Computed values

Calculations on the (11-20) surface of Zr4C2TeSe [P-6m2] (3.5 Å film) with LDA yield a density of states within about 0.2 eV of the Fermi level of 0.708 states/eV per atom.
Calculations on a substitutional Nb atom (Nb_Si) in hexagonal diamond Si (1 of 36 replaced) with PBEsol yield a net spin moment of the cell of 0.999 μB and a largest spin moment on one atom of 0.559 μB.
Calculations on the (11-20) surface of BaRh2Zn [R3m] (8.7 Å film) with r2SCAN yield a work function of 3.2 eV.
With PBEsol, we obtain for a (10-11)-oriented intermetallic Ag3Al4 surface [R-3m, No. 166] (7.6 Å thick film) a density of states within about 0.2 eV of the Fermi level of 0.402 states/eV per atom.
With HSE06, we obtain for the (110) surface of MgSc2In [Pmmm] (7.7 Å film) (remark: doubtful: it includes the strain energy of another functional's geometry) a surface energy of 1.2 J/m2.
With PBEsol, we obtain for neutral Mn on the Sc site (Mn_Sc) in Mn1 O8 Sc2 Te1 [Cmmm, No. 65] (24-atom supercell) (remark: doubtful: the cell isn't fully relaxed) a calculated gap between filled and empty levels of 0.000 eV.
With r2SCAN, we obtain for tetragonal CsO2 [I4/mmm] a lattice constant a of 4.370 Å, a lattice constant c of 7.251 Å, a density of 3.954 g/cm³, a mean distance to the nearest neighbour of 1.879 Å and a shortest distance between two atoms of 1.342 Å. In experiments on it, a = 4.477, c = 7.35 Å (293 K, diffraction) and the density is 3.8 g/cm³ (tetragonal, X-ray density, powder X-ray diffraction).
With optB86b-vdW, we obtain for a neutral O vacancy (next to 1 Al, 1 Ga and 2 Mg) in Mg2Ga3AlO8 [C2/m] (28-atom cell, from the pure elements) (remark: doubtful: it includes the strain energy of another functional's geometry) a formation energy of 5.3 eV.
Calculations on N substituting for O (N_O) (site 2 of 6) in ordered Mg0.5Zn0.5O [Pm, No. 6] (1 of 16 replaced) with PBEsol yield a net spin moment of the cell of 0.999 μB and a largest spin moment on one atom of 0.447 μB.
With mBEEF, we obtain for ordered TiPtS1.5Se2.5 [Pm, No. 6] a density of states within about 0.4 eV of the Fermi level of 0.184 states/eV per atom.
Calculations on the neutral La vacancy (V_La) in intermetallic LaRhSn3 [I4mm, No. 107] (25-atom supercell) with r2SCAN yield a density of states within about 0.4 eV of the Fermi level of 0.378 states/eV per atom.
With PBEsol, we obtain for the neutral Y vacancy (V_Y) (next to 3 Sb and 3 Te) in Sb3 Sn1 Te4 Y8 [R-3m, No. 166] (32-atom supercell) a density of states within about 0.4 eV of the Fermi level of 0.255 states/eV per atom.
With SG4, we obtain for a (100)-oriented surface of HfNiGe (hafnium nickel germanide) [Pnma, No. 62] (6.4 Å thick film) a density of states within about 0.2 eV of the Fermi level of 0.629 states/eV per atom.
With PBEsol, we obtain for ordered In0.5Ga0.5Sb [I-42d, No. 122] a volume of 31 Å³/atom.
Calculations on ordered RbKAgAs0.25P0.75 [Cm, No. 8] with HSE06 yield a density of 3.705 g/cm³, a mean distance to the nearest neighbour of 2.945 Å, a lattice constant a of 12.69 Å, a lattice constant b of 12.23 Å, a lattice constant c of 7.884 Å and a β of the conventional cell of 126.4 °.
Calculations on In2Ga3AlN6 [R3] with HSE06 yield a calculated widest gap near the Fermi level of 2.448 eV and a calculated gap between filled and empty levels of 2.448 eV.